| Compound | Symmetry | Case | Theory | Result | expt. |
|---|---|---|---|---|---|
| Pt2GeSi | Pmc21 | - | DFT (PBE) | ΔH_f -0.55 eV atom⁻¹ | - |
| Ti | No. 191 | - | DFT (PBEsol) | crystal density 4.851 g/cm^3; average nearest-neighbor distance 2.666 Å; lattice parameter a 4.508 Å; avg. 1NN shell distance (Ti site) 2.868 Å | a = 4.63, c = 2.81 Å (ω); Ti (α, hexagonal, P63/mmc): density 4.5 g/cm³ |
| ordered Ge₀.₅Si₀.₅C | No. 156 | (0001) plane strained biaxially by +2%, remaining dimensions unchanged | hybrid DFT (HSE06) | calculated min. direct gap 4.138 eV | - |
| Ni₃Fe intermetallic | No. 59 | - | r2SCAN+rVV10 | net spin moment 1.29 Bohr magnetons per atom | Ni3Fe (Pm-3m): saturation moment per atom 1.183 μB (magnetic induction) |